Relaxed structures from a DFT study of Sc on Si's site in HfSiO4 (I41/amd)

They can include metastable forms and reference structures, such as a clean host or a free molecule. Learned potentials proposed many of the starting structures, and made any amorphous part.

A periodic cell (Hf42O168ScSi41, charge +2, atomic moments summing to 0.9 μB), relaxed in r2SCAN with forces of up to 0.19 eV/Å left:
252
Lattice="-13.1625 0 5.9708 -6.5812 -13.1625 0 3.2906 3.2906 14.927" pbc="T T T"
O -4.537 -8.266 0.343
Si -3.293 -4.946 0.737
O -6.927 -10.125 0.86
O -6.763 -12.696 1.248
O -9.877 -12.721 1.838
O -3.31 -6.173 1.814
O -3.291 -3.738 1.825
Sc -5.51 -10.71 1.961
Si -6.574 -4.919 2.231
Hf -3.289 -1.67 2.234
O -7.246 -12.195 2.399
O -5.4 -8.58 2.625
O -7.817 -8.174 2.618
O -1.209 -1.7 2.651
O -5.359 -1.638 2.652
O -11.988 -11.515 3.32
O -7.788 -4.941 3.313
O -5.359 -4.932 3.31
Hf -10.018 -11.526 3.696
Si -6.628 -8.301 3.709
Hf -9.868 -4.933 3.734
Hf -3.291 -4.934 3.732
Si -6.574 -1.647 3.733
O -9.863 -9.457 4.117
O -9.882 -7.018 4.129
O -3.333 -7.043 4.119
O -3.288 -2.864 4.133
O -3.278 -0.43 4.123
O -9.869 -2.844 4.151
O -13.171 -9.465 4.804
O -6.684 -9.545 4.759
O -6.511 -7.072 4.761
O -13.167 -7.033 4.814
O -6.574 -2.868 4.806
O -6.576 -0.425 4.809
O -0.03 -0.429 4.842
Hf -13.167 -11.53 5.246
Si -9.866 -8.237 5.202
Hf -13.157 -4.958 5.215
Hf -6.576 -4.95 5.198
Si -9.877 -1.634 5.238
Si -3.279 -1.647 5.213
Hf -6.397 -11.563 5.35
O -8.598 -11.539 5.45
O -15.283 -11.521 5.609
O -11.057 -11.52 5.611
O -8.651 -4.952 5.622
O -11.086 -4.941 5.635
O -4.504 -4.946 5.618
O -2.073 -4.95 5.617
O -17.838 -11.479 5.972
O -15.259 -8.271 6.315
O -11.08 -8.254 6.285
O -4.508 -8.279 6.298
O -8.639 -8.22 6.27
O -2.06 -1.662 6.289
O -11.088 -1.638 6.331
O -8.652 -1.641 6.307
O -4.498 -1.635 6.287
Si -9.768 -11.523 6.63
Si -16.398 -11.588 6.749
Hf -13.149 -8.242 6.699
Hf -6.575 -8.235 6.71
Si -9.865 -4.95 6.707
Si -3.288 -4.938 6.698
Hf -13.164 -1.744 6.744
Hf -6.573 -1.664 6.711
O -13.172 -10.319 7.117
O -13.163 -6.184 7.123
O -6.583 -6.169 7.092
O -13.156 -3.761 7.13
O -6.584 -3.736 7.104
O -6.584 0.428 7.117
O -6.523 -10.313 7.153
O 0.06 0.42 7.174
O -9.767 -10.308 7.719
O -3.191 0.432 7.724
O -16.516 -10.35 7.845
O -9.866 -6.17 7.78
O -3.293 -6.151 7.778
O -9.868 -3.736 7.791
O -3.285 -3.715 7.77
O -9.81 0.398 7.85
Si -13.123 -11.528 8.21
Hf -16.401 -8.203 8.221
Hf -9.855 -8.238 8.181
Hf -3.275 -8.216 8.221
Si -13.162 -4.978 8.211
Si -6.587 -4.953 8.181
Hf -9.853 -1.682 8.229
Hf -3.273 -1.635 8.183
Si 0.064 1.643 8.251
O -11.937 -8.258 8.601
O -14.367 -8.248 8.616
O -7.778 -8.234 8.596
O -5.348 -8.223 8.619
O -7.782 -1.655 8.616
O -11.949 -1.604 8.625
O -5.352 -1.63 8.6
O -1.195 -1.65 8.614
O -5.368 -4.949 9.249
O -14.324 -11.52 9.306
O -11.885 -11.519 9.254
O -14.384 -4.965 9.279
O -11.945 -4.961 9.282
O -7.8 -4.951 9.265
O -1.167 1.646 9.299
O 1.276 1.653 9.325
O -18.397 -11.598 9.609
Hf -9.816 -11.515 9.658
Si -13.14 -8.245 9.695
Si -6.57 -8.227 9.691
Hf -9.872 -4.961 9.695
Hf -3.293 -4.904 9.655
Si -13.163 -1.633 9.714
Si -6.561 -1.64 9.691
Si 0.016 -1.642 9.704
Hf -16.337 -11.583 9.877
O -16.395 -9.47 10.137
O -9.853 -9.453 10.079
O -9.868 -7.027 10.093
O -3.26 -6.979 10.116
O -9.874 -2.887 10.119
O -3.285 -2.83 10.081
O -3.27 -0.406 10.078
O -9.823 -0.469 10.158
O -13.143 -9.457 10.778
O -6.572 -9.44 10.777
O -13.155 -7.023 10.765
O -6.587 -7.009 10.766
O -13.137 -2.864 10.777
O -6.572 -2.858 10.761
O -6.559 -0.424 10.775
O 0.025 -0.426 10.785
Si -16.448 -8.245 11.199
Si -9.873 -8.241 11.17
Si -3.266 -8.191 11.196
Hf -13.154 -4.944 11.183
Hf -6.593 -4.928 11.158
Si -9.855 -1.691 11.223
Si -3.28 -1.617 11.168
Hf -6.498 1.64 11.204
Hf 0.032 1.645 11.215
O -4.521 -4.859 11.533
O -2.067 -4.847 11.539
O -11.089 -4.946 11.597
O -8.661 -4.949 11.591
O -4.462 1.656 11.591
O -2.04 1.654 11.594
O -15.143 -11.541 11.676
O 2.101 1.695 11.663
O -17.552 -11.53 11.785
O -4.51 -8.191 12.249
O -15.232 -8.209 12.275
O -11.085 -8.241 12.253
O -8.661 -8.235 12.257
O -11.076 -1.652 12.293
O -8.638 -1.67 12.294
O -4.495 -1.61 12.251
O -2.065 -1.615 12.252
Si -3.296 -4.841 12.585
Hf -13.154 -8.231 12.675
Hf -6.609 -8.23 12.659
Si -9.874 -4.941 12.677
Hf -13.15 -1.672 12.698
Hf 0.005 -1.65 12.687
Hf -6.568 -1.643 12.68
Si -3.251 1.665 12.675
Si -9.734 1.638 12.808
O -13.128 -10.301 13.112
O -6.589 -10.304 13.099
O -13.151 -6.16 13.083
O -6.585 -6.153 13.081
O -13.153 -3.731 13.086
O -6.622 -3.714 13.063
O -6.537 0.429 13.114
O 0.02 0.424 13.108
O -3.289 -6.079 13.603
O -3.309 -3.655 13.704
O -16.342 -10.291 13.845
O -9.847 -10.289 13.761
O -9.88 -6.158 13.756
O -9.87 -3.729 13.764
O -3.264 0.452 13.759
O -9.767 0.415 13.854
Hf -3.402 -8.103 14.113
Si -6.638 -4.923 14.141
Hf -9.876 -8.222 14.161
Si -13.157 -4.947 14.164
Hf -9.851 -1.657 14.206
Hf -3.282 -1.59 14.158
Si -6.548 1.646 14.195
Si 0.01 1.644 14.182
O -5.417 -8.289 14.536
O -14.368 -8.219 14.584
O -11.936 -8.224 14.584
O -7.82 -8.206 14.603
O -11.925 -1.655 14.604
O -7.78 -1.646 14.6
O -5.346 -1.648 14.592
O -1.213 -1.646 14.581
O -7.826 -4.955 15.25
O -14.375 -4.939 15.233
O -5.426 -4.841 15.213
O -11.95 -4.938 15.254
O -7.753 1.646 15.297
O -1.202 1.649 15.266
O 1.222 1.642 15.271
O -5.334 1.652 15.273
Hf -3.391 -4.842 15.515
Si -13.153 -8.224 15.655
Si -6.589 -8.229 15.658
Hf -9.887 -4.934 15.666
Si -6.564 -1.636 15.673
Hf -9.823 1.653 15.745
Hf -3.276 1.656 15.673
O -16.421 -9.419 16.114
O -9.878 -9.441 16.084
O -9.889 -7.003 16.084
O -9.863 -2.865 16.095
O -3.257 -2.844 16.084
O -9.859 -0.424 16.131
O -3.288 -0.41 16.083
O -13.157 -7.01 16.742
O -13.149 -9.43 16.753
O -6.532 -7.029 16.764
O -13.15 -2.858 16.757
O -6.587 -2.849 16.757
O -6.564 -0.424 16.761
Si -9.908 -8.222 17.145
Hf -13.166 -4.92 17.146
Hf -6.596 -4.91 17.147
Si -9.866 -1.654 17.182
Hf -6.563 1.641 17.178
O -8.661 -4.954 17.576
O -11.1 -4.946 17.581
O -8.637 1.688 17.631
O -4.505 1.662 17.592
O -11.099 -8.226 18.244
O -15.231 -8.202 18.287
O -11.081 -1.663 18.264
O -8.651 -1.658 18.263
Hf -13.147 -8.221 18.591
Si -9.879 -4.952 18.652
Si -9.852 1.699 18.722
O -13.208 -6.183 19.078
O -13.175 -3.738 19.08
O -6.611 2.902 19.113
O -9.858 0.442 19.763
O -9.859 2.9 19.84
Si -13.19 -4.96 20.154
O -11.94 -1.662 20.57

A periodic cell (Hf16O64ScSi15, charge +3, net moment 2 μB), relaxed in HSE06 with forces of up to 0.35 eV/Å left:
96
Lattice="6.5812 -6.5812 5.9708 6.5812 6.5812 5.9708 -6.5812 -6.5812 5.9708" pbc="T T T"
O 1.161 -1.605 2.632
O -1.24 -1.705 2.67
Si -0.026 -1.645 3.751
Hf 3.357 1.568 3.871
O 3.254 -2.89 4.128
O 3.229 -0.476 4.166
O 0.001 -2.852 4.823
O -0.056 -0.408 4.805
Hf 0.021 -4.927 5.223
Si 3.204 -1.691 5.22
O -2.15 -4.963 5.591
O 4.476 -5.023 5.611
O 2.064 -4.917 5.656
O 4.572 1.602 5.69
O 2.169 1.621 5.753
O -4.724 -4.923 6.085
O 2.026 -1.694 6.33
O 4.419 -1.621 6.276
Hf 6.431 -1.562 6.572
Si 3.282 -4.95 6.712
Hf -0.022 -1.631 6.746
Hf 6.561 4.78 6.744
Si -3.232 -5.024 6.757
Si 3.387 1.623 6.786
O 6.274 -3.61 6.906
O -0.041 -6.117 7.103
O -0.059 -3.698 7.143
O 6.648 0.422 7.131
O 6.601 2.812 7.126
O 6.17 -6.095 7.572
O 3.264 -6.152 7.818
O -3.257 -3.755 7.828
O 3.349 -3.764 7.828
O 3.352 0.417 7.847
O 3.374 2.846 7.83
O -3.204 -6.182 7.859
Sc 7.835 -3.842 7.927
Hf -3.303 -8.257 8.196
Hf 3.256 -8.249 8.214
Si -0.051 -4.918 8.192
Hf 3.258 -1.658 8.231
Si 6.624 1.608 8.22
O 5.634 -5.597 8.5
O -1.236 -8.174 8.562
O 1.198 -8.142 8.566
O 7.771 -1.879 8.631
O 5.339 -1.577 8.601
O -1.191 -1.552 8.682
O 1.202 -1.593 8.681
O -1.207 -4.918 9.316
O 1.172 -4.914 9.274
O 5.412 1.627 9.288
O 7.83 1.642 9.281
O 7.855 -4.929 9.49
Si -0.021 -8.139 9.61
Hf 3.129 -4.954 9.688
Si 6.519 -1.668 9.694
Hf 3.354 1.629 9.659
Hf 9.879 1.637 9.669
Si 0.015 -1.549 9.782
O 3.229 -9.48 10.145
O 3.24 -7.042 10.139
O 3.264 -2.863 10.105
O 9.918 -2.872 10.126
O 9.832 -0.443 10.095
O 3.22 -0.414 10.159
O -0.025 -9.361 10.645
O -0.028 -6.961 10.73
O 6.463 -2.913 10.732
O -0.002 -2.827 10.797
O 6.621 -0.452 10.751
O 0.001 -0.379 10.939
Hf -0.085 -11.356 11.112
Si 3.241 -8.267 11.219
Hf 0.025 -4.912 11.187
Si 3.256 -1.654 11.198
Si 9.869 -1.657 11.194
Hf 6.747 -4.942 11.288
O 4.554 -4.952 11.435
O 2.109 -4.929 11.59
O 4.484 -1.639 12.245
O 2.031 -8.342 12.318
O 4.472 -8.239 12.293
O 2.054 -1.664 12.296
O 8.651 -1.684 12.256
O 11.078 -1.621 12.286
Si 3.39 -4.933 12.605
Hf 6.557 -1.627 12.653
O 6.64 -6.129 13.129
O 6.651 -3.707 13.114
O 3.349 -6.142 13.702
O 3.369 -3.739 13.703
Hf 3.387 -8.148 14.207
Si 6.643 -4.911 14.198
O 5.393 -4.914 15.234
O 7.826 -4.909 15.32

A periodic cell (Hf16O64ScSi15, charge +2, net moment 1 μB), relaxed in HSE06 with forces of up to 0.24 eV/Å left:
96
Lattice="6.5812 -6.5812 5.9708 6.5812 6.5812 5.9708 -6.5812 -6.5812 5.9708" pbc="T T T"
O -1.235 -1.686 2.668
O 1.178 -1.599 2.664
Si -0.031 -1.621 3.754
Hf 3.36 1.586 3.9
O 3.261 -2.884 4.136
O 3.252 -0.468 4.168
O -0.008 -2.851 4.818
O -0.069 -0.422 4.855
Hf 0.022 -4.928 5.218
Si 3.217 -1.68 5.225
O 4.445 -5.017 5.583
O -2.125 -4.938 5.621
O 2.055 -4.918 5.671
O 4.579 1.613 5.707
O 2.168 1.632 5.809
O -4.677 -4.893 5.983
O 2.03 -1.685 6.328
O 4.424 -1.588 6.287
Hf 6.464 -1.564 6.579
Si 3.289 -4.943 6.716
Hf -0.03 -1.645 6.744
Hf 6.551 4.871 6.749
Si -3.244 -4.996 6.756
O 6.23 -3.55 6.844
Si 3.402 1.636 6.815
O -0.038 -6.125 7.101
O -0.05 -3.709 7.135
O 6.646 0.44 7.148
O 6.595 2.847 7.144
O 6.386 -6.102 7.239
O -3.249 -6.168 7.847
O 3.284 -6.135 7.824
O -3.373 -3.763 7.849
O 3.355 -3.749 7.824
Sc 7.655 -4.109 7.933
O 3.36 0.431 7.876
O 3.39 2.859 7.858
Hf -3.31 -8.249 8.204
Hf 3.275 -8.227 8.218
Si -0.039 -4.926 8.192
Hf 3.263 -1.647 8.231
Si 6.61 1.639 8.225
O 5.902 -5.616 8.348
O -1.234 -8.161 8.565
O 1.203 -8.123 8.569
O 7.74 -2 8.605
O 5.33 -1.577 8.616
O -1.221 -1.598 8.666
O 1.192 -1.62 8.663
O -1.208 -4.911 9.304
O 1.186 -4.915 9.272
O 5.402 1.633 9.306
O 7.82 1.654 9.291
Si -0.017 -8.136 9.619
O 7.892 -4.983 9.609
Hf 3.151 -4.945 9.679
Si 6.52 -1.71 9.69
Hf 3.333 1.648 9.7
Hf 9.872 1.636 9.671
Si -0.007 -1.582 9.755
O 3.271 -7.019 10.132
O 3.266 -2.858 10.11
O 9.921 -2.875 10.143
O 9.787 -0.455 10.082
O 3.224 -9.456 10.151
O 3.216 -0.407 10.171
O -0.011 -9.369 10.631
O -0.028 -6.948 10.73
O 6.449 -2.941 10.746
O 6.644 -0.477 10.737
O -0.012 -2.83 10.802
O -0.007 -0.391 10.872
Hf -0.105 -11.397 11.148
Si 3.247 -8.238 11.216
Hf 0.035 -4.894 11.206
Si 9.856 -1.652 11.196
Si 3.252 -1.65 11.204
Hf 6.74 -4.961 11.324
O 4.551 -4.954 11.452
O 2.112 -4.927 11.588
O 4.483 -1.637 12.25
O 4.462 -8.265 12.303
O 2.033 -8.244 12.296
O 2.052 -1.658 12.302
O 8.644 -1.687 12.264
O 11.063 -1.609 12.282
Si 3.381 -4.939 12.617
Hf 6.557 -1.631 12.657
O 6.639 -3.708 13.139
O 6.627 -6.136 13.16
O 3.34 -6.151 13.709
O 3.363 -3.739 13.711
Hf 3.322 -8.193 14.197
Si 6.633 -4.913 14.223
O 5.378 -4.918 15.244
O 7.826 -4.912 15.324

A periodic cell (Hf16O64ScSi15, charge +1), relaxed in HSE06 with forces of up to 0.24 eV/Å left:
96
Lattice="6.5812 -6.5812 5.9708 6.5812 6.5812 5.9708 -6.5812 -6.5812 5.9708" pbc="T T T"
O 1.151 -1.439 2.632
O -1.255 -1.792 2.675
Si -0.052 -1.564 3.738
Hf 3.358 1.679 3.915
O 3.227 -2.829 4.102
O 3.289 -0.413 4.189
O 0.041 -2.802 4.803
O -0.057 -0.375 4.852
Hf 0.026 -4.897 5.208
Si 3.266 -1.648 5.231
O 2.055 -4.886 5.645
O 4.439 -4.873 5.568
O -2.08 -4.931 5.65
O 4.577 1.672 5.716
O -4.584 -5.036 5.813
O 2.171 1.617 5.843
O 4.486 -1.672 6.292
O 2.073 -1.646 6.334
Si -3.24 -4.918 6.739
Si 3.282 -4.932 6.701
Hf 6.564 -1.68 6.689
Hf -0.01 -1.621 6.732
Hf 6.511 4.851 6.715
Si 3.408 1.635 6.838
O 6.609 -3.679 6.94
O 6.07 -6.246 7.104
O -0.019 -6.106 7.114
O -0.016 -3.691 7.136
O 6.599 0.424 7.144
O 6.629 2.833 7.144
O 3.2 -6.158 7.759
O 3.353 -3.761 7.83
O -3.379 -3.71 7.804
O -3.451 -6.092 7.863
Sc 7.539 -5.096 7.881
O 3.404 0.415 7.883
O 3.346 2.847 7.89
Hf -3.321 -8.225 8.208
Hf 3.265 -8.24 8.214
Si -0.017 -4.906 8.2
Hf 3.292 -1.657 8.23
Si 6.592 1.621 8.223
O 5.774 -5.788 8.45
O 1.189 -8.158 8.594
O -1.251 -8.129 8.592
O 5.359 -1.663 8.619
O 7.793 -1.686 8.648
O -1.219 -1.607 8.637
O 1.208 -1.63 8.657
O -1.21 -4.918 9.289
O 1.205 -4.917 9.282
O 5.389 1.657 9.312
O 7.812 1.651 9.282
Hf 3.203 -4.968 9.648
Si -0.029 -8.145 9.654
O 7.91 -4.747 9.679
Si 6.562 -1.66 9.704
Si -0.013 -1.606 9.728
Hf 3.307 1.631 9.736
Hf 9.86 1.666 9.661
O 3.311 -7.027 10.092
O 3.282 -2.878 10.123
O 9.92 -2.826 10.127
O 3.256 -0.439 10.147
O 9.846 -0.4 10.12
O 3.212 -9.466 10.178
O -0.044 -9.388 10.667
O -0.01 -6.969 10.764
O -0.02 -2.852 10.781
O 6.469 -2.856 10.804
O -0.03 -0.407 10.831
O 6.578 -0.424 10.768
Hf -0.102 -11.407 11.139
Si 3.274 -8.221 11.205
Hf 0.05 -4.938 11.222
Si 3.246 -1.66 11.206
Si 9.841 -1.621 11.195
Hf 6.737 -4.899 11.335
O 4.563 -4.934 11.451
O 2.13 -4.95 11.575
O 2.066 -8.162 12.278
O 4.494 -8.243 12.277
O 2.032 -1.654 12.286
O 8.618 -1.666 12.252
O 11.029 -1.69 12.291
O 4.452 -1.592 12.288
Si 3.385 -4.927 12.612
Hf 6.546 -1.598 12.669
O 6.614 -3.686 13.146
O 6.619 -6.124 13.157
O 3.368 -6.122 13.717
O 3.341 -3.708 13.695
Hf 3.28 -8.192 14.178
Si 6.616 -4.903 14.215
O 5.364 -4.89 15.237
O 7.81 -4.917 15.306

A periodic cell (Hf16O64ScSi15, charge -1), relaxed in HSE06 with forces of up to 0.15 eV/Å left:
96
Lattice="6.5812 -6.5812 5.9708 6.5812 6.5812 5.9708 -6.5812 -6.5812 5.9708" pbc="T T T"
O -1.213 -1.61 2.655
O 1.213 -1.609 2.655
Si 0 -1.637 3.725
Hf 3.293 1.645 3.809
O 3.292 -2.855 4.153
O 3.314 -0.436 4.154
O 0 -2.863 4.792
O -0.001 -0.45 4.831
Hf 0.001 -4.937 5.225
Si 3.293 -1.644 5.225
O -4.487 -4.937 5.619
O 4.488 -4.936 5.62
O -2.074 -4.937 5.658
O 2.074 -4.937 5.658
O 4.525 1.644 5.67
O 2.096 1.645 5.775
O 2.082 -1.645 6.296
O 4.501 -1.624 6.296
Hf 6.581 -1.644 6.642
Hf 6.581 4.933 6.641
Si -3.299 -4.937 6.725
Si 3.3 -4.937 6.725
Hf 0.001 -1.655 6.699
Si 3.334 1.645 6.776
O 6.581 -6.257 6.872
O 6.583 -3.617 6.872
O 0 -6.144 7.116
O 0 -3.73 7.115
O 6.582 0.435 7.145
O 6.582 2.855 7.146
O 3.328 -6.15 7.795
O -3.327 -6.15 7.794
O -3.328 -3.724 7.794
O 3.327 -3.723 7.795
O 3.35 0.424 7.837
O 3.35 2.865 7.837
Hf -3.301 -8.216 8.211
Hf 3.302 -8.216 8.209
Si 0 -4.937 8.202
Sc 6.581 -4.937 8.21
Hf 3.302 -1.657 8.21
Si 6.581 1.645 8.218
O -1.22 -8.168 8.583
O 1.22 -8.168 8.584
O -1.22 -1.706 8.584
O 1.22 -1.706 8.584
O 5.368 -1.684 8.626
O 7.795 -1.683 8.626
O -1.21 -4.936 9.275
O 1.21 -4.937 9.275
O 5.375 1.645 9.305
O 7.788 1.644 9.305
O 5.261 -4.936 9.549
O 7.901 -4.939 9.548
Si 0 -8.184 9.645
Si 0 -1.69 9.645
Si 6.582 -1.655 9.696
Hf 3.299 1.644 9.721
Hf 9.864 1.644 9.723
Hf 3.289 -4.936 9.778
O 3.29 -9.436 10.124
O 3.269 -7.017 10.124
O 3.268 -2.856 10.124
O 9.894 -2.857 10.124
O 3.29 -0.437 10.124
O 9.873 -0.437 10.125
O 0 -9.422 10.645
O 0.001 -0.451 10.645
O 0 -6.993 10.751
O 0 -2.88 10.751
O 6.582 -2.843 10.801
O 6.581 -0.43 10.762
Hf 0 -11.518 11.138
Si 3.289 -8.225 11.196
Hf -0.001 -4.937 11.195
Si 3.289 -1.648 11.196
Si 9.874 -1.648 11.195
Hf 6.582 -4.937 11.253
O 2.057 -4.937 11.64
O 4.486 -4.937 11.746
O 2.081 -8.205 12.267
O 4.499 -8.227 12.267
O 2.081 -1.668 12.267
O 11.083 -1.669 12.267
O 4.5 -1.647 12.267
O 8.663 -1.647 12.267
Si 3.247 -4.937 12.747
Hf 6.582 -1.638 12.669
O 6.582 -6.167 13.13
O 6.581 -3.707 13.13
O 3.231 -6.157 13.808
O 3.231 -3.717 13.808
Hf 3.28 -8.238 14.182
Si 6.582 -4.937 14.181
O 5.351 -4.937 15.232
O 7.811 -4.936 15.232

A periodic cell (Hf16O64ScSi15, net moment 1 μB), relaxed in HSE06 with forces of up to 0.16 eV/Å left:
96
Lattice="6.5812 -6.5812 5.9708 6.5812 6.5812 5.9708 -6.5812 -6.5812 5.9708" pbc="T T T"
O -1.204 -1.615 2.639
O 1.205 -1.614 2.639
Si 0 -1.633 3.727
Hf 3.305 1.639 3.811
O 3.308 -2.868 4.16
O 3.304 -0.446 4.153
O 0.001 -2.862 4.787
O 0 -0.447 4.831
Hf 0.001 -4.93 5.233
Si 3.291 -1.651 5.228
O -4.532 -4.996 5.662
O 4.534 -4.996 5.663
O -2.095 -4.932 5.652
O 2.097 -4.932 5.652
O 4.532 1.639 5.669
O 2.1 1.64 5.773
O 2.082 -1.653 6.303
O 4.504 -1.621 6.294
Hf 6.582 -1.621 6.629
Si -3.306 -4.946 6.734
Si 3.308 -4.946 6.734
Hf 0.001 -1.653 6.706
Hf 6.582 4.807 6.659
O 6.583 -3.596 6.808
Si 3.338 1.641 6.775
O 6.581 -6.248 6.939
O 0.001 -6.134 7.104
O 0.001 -3.725 7.115
O 6.582 0.424 7.146
O 6.582 2.824 7.149
O -3.325 -6.155 7.806
O 3.326 -6.155 7.806
O -3.337 -3.728 7.797
O 3.338 -3.728 7.797
O 3.353 0.425 7.841
O 3.365 2.864 7.834
Hf -3.294 -8.218 8.214
Hf 3.295 -8.218 8.214
Si 0.001 -4.933 8.197
Hf 3.298 -1.661 8.211
Si 6.582 1.615 8.231
Sc 6.581 -4.765 8.262
O -1.22 -8.15 8.565
O 1.221 -8.151 8.566
O -1.217 -1.686 8.599
O 1.218 -1.686 8.599
O 5.371 -1.702 8.621
O 7.793 -1.701 8.621
O -1.207 -4.938 9.273
O 1.208 -4.938 9.274
O 5.375 1.636 9.31
O 7.788 1.636 9.31
O 5.258 -4.935 9.548
O 7.904 -4.936 9.547
Si 0 -8.161 9.618
Si 0 -1.66 9.665
Si 6.582 -1.652 9.694
Hf 3.307 1.634 9.718
Hf 9.857 1.634 9.718
Hf 3.277 -4.942 9.782
O 3.274 -9.449 10.13
O 3.279 -7.027 10.124
O 3.253 -2.86 10.13
O 9.91 -2.86 10.131
O 3.292 -0.438 10.121
O 9.873 -0.438 10.122
O 0 -9.41 10.601
O 0.001 -6.989 10.741
O 0.001 -0.438 10.697
O 0 -2.879 10.758
O 6.582 -2.849 10.791
O 6.582 -0.427 10.759
Hf 0.001 -11.452 11.083
Si 3.291 -8.232 11.199
Hf 0.001 -4.954 11.176
Si 3.28 -1.646 11.195
Si 9.884 -1.646 11.195
Hf 6.582 -4.946 11.265
O 2.05 -4.942 11.64
O 4.482 -4.942 11.744
O 2.079 -8.202 12.264
O 4.501 -8.235 12.274
O 4.488 -1.653 12.268
O 8.675 -1.653 12.267
O 2.061 -1.639 12.266
O 11.103 -1.639 12.266
Si 3.244 -4.94 12.746
Hf 6.582 -1.63 12.652
O 6.582 -6.163 13.129
O 6.582 -3.7 13.12
O 3.229 -6.156 13.812
O 3.217 -3.717 13.805
Hf 3.285 -8.242 14.182
Si 6.582 -4.928 14.167
O 5.354 -4.922 15.226
O 7.809 -4.922 15.226

A periodic cell (Hf16O64ScSi15, charge +3, net moment 2 μB), relaxed in DD-RSH-CAM with forces of up to 0.31 eV/Å left:
96
Lattice="6.5812 -6.5812 5.9708 6.5812 6.5812 5.9708 -6.5812 -6.5812 5.9708" pbc="T T T"
O 1.156 -1.618 2.633
O -1.233 -1.689 2.671
Si -0.025 -1.642 3.749
Hf 3.354 1.568 3.877
O 3.253 -2.88 4.132
O 3.234 -0.478 4.17
O -0.003 -2.844 4.822
O -0.049 -0.411 4.801
Hf 0.023 -4.926 5.225
Si 3.205 -1.687 5.221
O -2.162 -4.962 5.601
O 4.471 -5.005 5.617
O 2.071 -4.922 5.662
O 4.562 1.607 5.693
O 2.175 1.618 5.763
O -4.721 -4.914 6.091
O 2.032 -1.688 6.326
O 4.412 -1.624 6.277
Hf 6.424 -1.565 6.564
Si 3.285 -4.947 6.718
Hf -0.02 -1.633 6.742
Hf 6.564 4.758 6.736
Si -3.241 -5.021 6.763
Si 3.387 1.625 6.791
O 6.303 -3.601 6.892
O -0.044 -6.108 7.104
O -0.059 -3.705 7.143
O 6.633 0.421 7.135
O 6.597 2.796 7.131
O 6.212 -6.118 7.489
O 3.283 -6.14 7.824
O -3.271 -3.759 7.833
O 3.336 -3.767 7.832
O 3.376 2.841 7.834
O -3.217 -6.176 7.858
Sc 7.842 -3.834 7.933
O 3.359 0.426 7.851
Hf -3.303 -8.253 8.195
Hf 3.26 -8.243 8.217
Si -0.059 -4.918 8.192
Hf 3.26 -1.656 8.236
Si 6.621 1.6 8.223
O 5.695 -5.63 8.41
O -1.229 -8.168 8.558
O 1.192 -8.139 8.563
O 7.765 -1.887 8.637
O 5.343 -1.592 8.609
O -1.184 -1.563 8.68
O 1.198 -1.6 8.68
O -1.209 -4.918 9.312
O 1.156 -4.919 9.275
O 5.418 1.628 9.293
O 7.822 1.633 9.282
O 7.858 -4.91 9.502
Si -0.022 -8.137 9.604
Hf 3.108 -4.951 9.698
Si 6.519 -1.673 9.697
Hf 3.355 1.632 9.663
Hf 9.876 1.641 9.675
Si 0.015 -1.556 9.778
O 3.234 -9.471 10.148
O 3.233 -7.046 10.144
O 3.255 -2.857 10.113
O 9.918 -2.863 10.131
O 9.845 -0.448 10.1
O 3.224 -0.42 10.16
O -0.029 -9.351 10.634
O -0.032 -6.968 10.725
O 6.47 -2.904 10.742
O 6.615 -0.46 10.749
O -0.001 -2.83 10.793
O -0.002 -0.392 10.924
Hf -0.086 -11.347 11.105
Si 3.241 -8.265 11.222
Hf 0.014 -4.92 11.189
Si 3.255 -1.652 11.199
Si 9.872 -1.655 11.197
Hf 6.752 -4.94 11.3
O 4.539 -4.949 11.449
O 2.104 -4.932 11.598
O 4.475 -1.641 12.246
O 2.037 -8.335 12.317
O 4.465 -8.234 12.294
O 2.058 -1.664 12.293
O 8.66 -1.675 12.257
O 11.075 -1.632 12.286
Si 3.38 -4.933 12.614
Hf 6.557 -1.626 12.651
O 6.637 -6.124 13.135
O 6.651 -3.714 13.119
O 3.348 -6.136 13.707
O 3.358 -3.743 13.706
Hf 3.395 -8.141 14.21
Si 6.639 -4.912 14.201
O 5.397 -4.91 15.234
O 7.819 -4.906 15.317
